Crystal, Space group, System, Functional, Remark, Result, experimental value
MoRu, P-6m2, "(11-20) slab, 5.5 Å film", DFT-PBE, -, N(E) within ~0.2 eV of EF 1.184 states/eV per atom, -
Ga5AlN3P3, P3m1, "neutral Ga vacancy (site 5 of 5), 48-atom cell, from the pure elements", r2SCAN+D3(BJ), doubtful: it includes the strain energy of another functional's geometry, E_form 4.60 eV, -
ordered In0.5Al0.25Ga0.25As0.25Sb0.75, Amm2, -, LAK, -, formation energy -0.30 eV atom⁻¹, -
ScRu, -, "(110) thin film, about 9 Å thick, with Zr for the outermost Sc", DFT-PBE, -, average nearest-neighbor distance 2.730 Å; geometric thickness (center to center of the outermost atoms) 6.787 Å; nearest-neighbour separation between a substitutional atom and the host film 2.719 Å, -
Sn4Mg3CdO8, -, sheet, WC, doubtful: it includes the strain energy of another functional's geometry, formation energy -1.53 eV atom⁻¹, -
Sr2CuO3 (distrontium copper trioxide), Immm, -, MACE-MPA-0 (machine-learned potential), -, V/N 14.9 Å^3/atom, volume = 14.54 Å³/atom (diffraction)
In3PAs2, I-4m2, "Pb incorporated on the In sublattice (next to 4 As), under -1.5% of biaxial strain in the (001) plane, 16.7% Pb", hybrid DFT (HSE06), -, calculated HOMO-LUMO gap 0.000 eV, -
YTeCl, P63mc, "(11-20) surface, 8.5 Å film", HSE06@PBE, -, ionization energy 5.79 eV, -
FeCo, Pm-3m, "(110) slab, 11.9 Å film", DFT-PBEsol, -, E_vac − EF 4.97 eV, -
ordered Zr0.5Ti0.5Si, Pmn21, "(010) slab, 6.7 Å film", DFT-PBE, -, N(E) within ~0.2 eV of EF 0.561 states/eV per atom, -
W3MoS6O2, Cm, -, DFT (r2SCAN), doubtful: it includes the strain energy of another functional's geometry, formation energy -1.16 eV atom⁻¹, -
wurtzite AlN, P63mc, "neutral N vacancy, 36-atom cell, N-rich", DFT (LDA), doubtful: it includes the strain energy of another functional's geometry, E_form 7.12 eV, -
YAlO3, Imma, "neutral O vacancy (5-fold site), 40-atom cell, from the pure elements", DFT (r2SCAN), -, E_form 7.12 eV, -
AgCrTe2, R3m, "(11-20) slab, 4.1 Å film", DFT (LDA), doubtful: it includes the strain energy of another functional's geometry, γ_surf 0.49 J m⁻², -
rock-salt lead monoselenide, -, "(110) slab, 8.7 Å film", DFT-PBEsol, -, γ_surf 0.37 J m⁻², -
WMoO4, Cm, "sheet, 2 layers", HSE06@PBE, -, calculated band gap Eg 1.76 eV, -